Simulation summary

Task: estimate the LDA result for GaS in P63/mmc (started as wurtzite).
Answer: density of states within about 0.2 eV of the Fermi energy 0.364 states/eV per atom and average Fermi velocity 6.569 10⁵ m/s

Task: estimate the r2SCAN result for YHF in F-43m (at 12 GPa).
Answer: density of states within about 0.2 eV of the Fermi energy 0.349 states/eV per atom and average Fermi velocity 4.950 10⁵ m/s

Q: What does PBEsol give for Li₂Y in #227?
A: The density of states within about 0.2 eV of the Fermi energy is 0.898 states/eV per atom.

Q: What does rSCAN give for CoCuSi₂ in #26 (+2.25% biaxial strain in the (001) plane)?
A: The density of states within about 0.2 eV of the Fermi energy is 0.304 states/eV per atom.

Q: What does r2SCAN give for HfZrN₂ in #187?
A: The density of states within about 0.2 eV of the Fermi energy is 0.248 states/eV per atom and the average Fermi velocity is 4.818 10⁵ m/s.

Task: estimate the PBE result for V₂Ag₄GaSi in #166 (on the lattice of Mn2Ag4GaSi).
Answer: density of states within about 0.2 eV of the Fermi energy 0.929 states/eV per atom, spin polarization ratio near the Fermi energy 64.81 % and maximum site-projected spin moment 2.123 Bohr magnetons

Task: estimate the RPBE result for YRu₂Si₂ in #139.
Answer: density of states within about 0.2 eV of the Fermi energy 0.526 states/eV per atom

Task: estimate the PBEsol result for W2IrAg in Pmm2 (at 12 GPa).
Answer: density of states within about 0.2 eV of the Fermi energy 0.642 states/eV per atom and average Fermi velocity 3.986 10⁵ m/s

Q: What does PBE give for RuIr in P4/mmm?
A: The density of states within about 0.2 eV of the Fermi energy is 0.893 states/eV per atom and the average Fermi velocity is 7.067 10⁵ m/s.

Task: estimate the PBEsol result for Ta₂NbTiSi₄ in #25.
Answer: density of states within about 0.2 eV of the Fermi energy 0.439 states/eV per atom

Q: What does PBE give for HfCo₂PdSi₄ in #6 (-1.5% biaxial strain in the (010) plane)?
A: The density of states within about 0.2 eV of the Fermi energy is 0.476 states/eV per atom, the strain-induced change in total energy is 4.562 meV per atom and the mean in-plane stress (negative in compression) is -3.175 GPa.

Task: estimate the PBEsol result for Fe₆GaSn in #123 (+2.25% shear strain between [100] and [001]).
Answer: density of states within about 0.2 eV of the Fermi energy 0.537 states/eV per atom, spin polarization ratio near the Fermi energy -66.65 %, maximum site-projected spin moment 2.320 Bohr magnetons, strain-induced change in total energy 2.460 meV per atom and shear stress 2.828 GPa

Q: What does WC give for hcp nickel in #194 (at 4.5 GPa)?
A: The density of states within about 0.2 eV of the Fermi energy is 1.954 states/eV per atom, the spin polarization ratio near the Fermi energy is -82.76 % and the maximum site-projected spin moment is 0.680 Bohr magnetons.
When Ni (Fm-3m) at ambient pressure is measured, the ordered moment is 0.62 μB (for Ni, neutron scattering).

Task: estimate the PBEsol result for LaTiPb in #194.
Answer: density of states within about 0.2 eV of the Fermi energy 1.125 states/eV per atom

Task: estimate the PBEsol result for GaAlNAs in #156 (+4.5% uniaxial strain along [1-100]).
Answer: density of states within about 0.2 eV of the Fermi energy 0.119 states/eV per atom and uniaxial stress σ (positive in tension) 2.777 GPa

Q: What does PBEsol give for TaMoGeSi₃ in #99?
A: The density of states within about 0.2 eV of the Fermi energy is 0.236 states/eV per atom.